DFT results

Calculations on Cu2InAlO4 in Imm2 (-0.5% biaxial strain in the (100) plane) with DFT-PBE yield a cell parameter a of 3.114 angstrom, a b-axis lattice constant of 22.90 angstrom, a c lattice constant of 5.455 angstrom, a mass density of 5.684 g/cc, a mean nearest-neighbour distance of 1.903 angstrom and a min. Al–1NN distance of 1.908 angstrom.
With DFT-PBE, we obtain for ZnS in No. 194 a V/N of 17 A^3/atom. In experiments on ZnS (8-layer polytype, P63mc), the volume is 19.71 Å³/atom (diffraction).
With rSCAN, we obtain for ordered GaP0.5As0.5 in No. 8 a V/N of 22 A^3/atom.
Calculations on Zn4CI4 in No. 139 with DFT (LDA) yield a V/N of 21 A^3/atom.
Calculations on LiAg3Pd2H4 in No. 38 (uniaxial strain ∥ [100]: -1%) with PET-MAD-S 1.6 (machine-learned potential) yield a V/N of 11 A^3/atom.
Calculations on B4N3P in Cm (-0.75% biaxial strain in the (001) plane) with GFN1-xTB (tight binding) yield a V/N of 7 A^3/atom.
With DFT-r2SCAN, we obtain for GeSb2Se4 in No. 119 a V/N of 26 A^3/atom.
Calculations on Ba4CoRe2O12 in No. 166 with PBE+U yield a net magnetic moment μ of 0.2 Bohr magnetons per atom. As measured, it has a saturation moment per atom of 0.08421 μB (powder, 1.8 K, SQUID saturation magnetization).